Simulation summary

compound & symmetry & system & method & remark & result & observed \\
\hline
rhombohedral barium palladium telluride Ba$_2$PdTe & R$\bar{3}$m & - & rMS-RPBEl & - & volume 40.6 Å³/atom & - \\
tetragonal zinc gallium aluminum selenide ZnGaAlSe$_4$ & I$\bar{4}$ & - & PBEsol & - & formation energy -0.70 eV/atom & - \\
tetragonal barium ruthenium cadmium nitride Ba$_2$RuCdN & P4/mmm & on the lattice of Ba2RuZnN & SevenNet-0 (machine-learned potential) & - & bulk modulus 52 GPa & - \\
Ni2Pd2Sn3 & Amm2 & - & r²SCAN & without LO-TO splitting & highest zone-center phonon frequency 223 cm-1 & - \\
cubic Y$_4$Po$_3$Te & Pm$\bar{3}$m & - & HISS & - & bulk modulus 62 GPa & - \\
monoclinic GeIBr$_2$ & C2/m & - & CAM-B3LYP & - & theoretical band gap 5.90 eV & - \\
rhombohedral BaSiO$_3$ & R$\bar{3}$m & - & SevenNet-0 (machine-learned potential) & - & elastic constant C44 56.02 GPa; Poisson's ratio (Hill average) 0.264; longitudinal speed of sound in a polycrystal 6.109 km/s; transverse speed of sound in a polycrystal 3.460 km/s; elastic Debye temperature 496.8 K & - \\
orthorhombic intermetallic Co$_3$AlCu$_2$ & Amm2 & - & MACE-MPA-0 (machine-learned potential) & without LO-TO splitting & highest zone-center phonon frequency 292 cm-1 & - \\
orthorhombic lithium silver antimonide Li$_2$AgSb & Amm2 & on the lattice of In2AgSb & MS-PBEl & - & density of states within about 0.2 eV of the Fermi level 0.290 states/eV per atom; mean Fermi velocity 4.810 10⁵ m/s & - \\
MnH2 & I4/mmm, no. 139 & pressure: 5 GPa & MS-B86bl & not the ground state & density of states within about 0.4 eV of the Fermi level 0.397 states/eV per atom; largest spin moment on one atom 2.779 μB & - \\
rhombohedral intermetallic Pd$_3$In$_2$Sn$_3$ & R$\bar{3}$m & - & HISS & without LO-TO splitting & highest zone-center phonon frequency 238 cm-1 & - \\
Sc4AgNi2Li & R-3m & - & PBEsol+DMFT & - & largest lasting moment of a d shell in the paramagnet 0.057 μB; largest instantaneous moment of a d shell 1.024 μB; mass enhancement of the quasiparticles 1.069 & - \\
LiC2N3 & Cmcm & - & PET-MAD-S 1.6+D3(BJ) (machine-learned potential) & - & shear modulus (Hill average) 19.95 GPa; Young's modulus (Hill average) 50.11 GPa; Poisson's ratio (Hill average) 0.256 & - \\
cubic In$_2$Ge$_2$Te$_7$ & Fd$\bar{3}$m & - & r²SCAN & - & density of states within about 0.4 eV of the Fermi level 0.788 states/eV per atom & - \\
orthorhombic intermetallic CoAg$_2$Al$_2$ & Imm2 & - & LDA & - & density of states within about 0.2 eV of the Fermi level 0.428 states/eV per atom & - \\
trirutile MgBi$_2$O$_6$ & - & - & r2SCAN+rVV10 & doubtful: the gap is so narrow that the bands may be crossed or inverted & theoretical smallest direct gap 0.063 eV & optical gap 1.8 eV (at an unstated temperature, on a degenerate n-type polycrystal) \\
hexagonal yttrium indium nitride Y$_3$InN$_2$ & P6$_3$/mmc & at 16 GPa & r²SCAN & - & lattice constant a 3.370 Å; lattice constant c 20.58 Å; density 6.719 g/cm³; mean distance to the nearest neighbour 2.470 Å; shortest distance from N to its first shell of neighbours 2.318 Å; longest distance from N to its first shell of neighbours 2.407 Å & - \\
tetragonal zirconium iridium silicide ZrIr$_2$Si$_2$ & I4/mmm & - & r²SCAN & - & elastic constant C33 410.1 GPa; elastic constant C44 90.10 GPa; Poisson's ratio (Hill average) 0.285; longitudinal speed of sound in a polycrystal 5.784 km/s; transverse speed of sound in a polycrystal 3.173 km/s; elastic Debye temperature 422.2 K & - \\
tetragonal zinc tungsten nitride Zn$_3$WN$_4$ & I$\bar{4}$2m & - & PBEsol & - & elastic constant C33 216.5 GPa; elastic constant C44 80.37 GPa; Poisson's ratio (Hill average) 0.327; longitudinal speed of sound in a polycrystal 5.719 km/s; transverse speed of sound in a polycrystal 2.900 km/s; elastic Debye temperature 422.0 K & - \\
orthorhombic LaScO$_2$Se & Cmcm & +3.6% uniaxial strain along [100], other dimensions held & PBEsol & - & energy relative to the unstrained cell 11.12 meV/atom; uniaxial stress, positive in tension 5.681 GPa & - \\
UO2Br & Cmcm & +2.4% uniaxial strain along [100], other dimensions held & rVV10 & - & net magnetic moment 0.25 μB/atom & - \\
β-cristobalite SiO$_2$ & Fd$\bar{3}$m & +4.5% uniaxial strain along [111] & r²SCAN & - & energy relative to the unstrained cell 22.80 meV/atom; uniaxial stress, positive in tension 9.902 GPa & - \\
triclinic C$_4$H$_5$N$_3$O$_5$ & P$\bar{1}$ & -2.4% biaxial strain in the (001) plane & r2SCAN+D3(BJ) & - & lattice constant a 6.025 Å; lattice constant b 6.677 Å; lattice constant c 8.404 Å; density 1.857 g/cm³; mean distance to the nearest neighbour 1.138 Å; shortest distance from N to its first shell of neighbours 1.032 Å & C4H5N3O5 (P-1): a = 6.302, b = 6.923, c = 8.233 Å (single crystal, 170 K, single-crystal X-ray diffraction, on the paper's own axes) \\
tetragonal ordered Si$_{0.5}$Ge$_{0.5}$ & I$\bar{4}$m2 & on the lattice of SiSn & PBEsol & - & density of states within about 0.2 eV of the Fermi level 0.457 states/eV per atom; mean Fermi velocity 11.58 10⁵ m/s & - \\
monoclinic HfNbSeTe$_3$ & Pm & - & r²SCAN & - & density of states within about 0.2 eV of the Fermi level 0.503 states/eV per atom & - \\
tetragonal ordered Zr$_{0.5}$Ti$_{0.5}$SnSe & P4mm & - & PBEsol+SOC & - & theoretical band gap 0.00 eV & - \\
orthorhombic intermetallic ZrCoNi & Cmcm & - & PBEsol & - & elastic Debye temperature 364.7 K & - \\
Cu3TlS6 & Cmmm & - & MACE-MPA-0 (machine-learned potential) & - & volume 19.3 Å³/atom & - \\
Li3AuI4 & Amm2 & - & PBEsol & - & bulk modulus 20 GPa & - \\
monoclinic Mg$_6$SSe$_2$Te$_3$ & Pm & - & PET-OMAD-S (machine-learned potential) & - & bulk modulus 41 GPa & - \\
TaPt6Ge & P4/mmm & - & HSE06 & - & volume 15.4 Å³/atom & - \\
cubic potassium niobium oxide KNbO$_3$ & Pm$\bar{3}$m & - & PET-OMAD-S (machine-learned potential) & - & volume 12.7 Å³/atom & KNbO3 (P4mm): volume 12.98 Å³/atom (diffraction) \\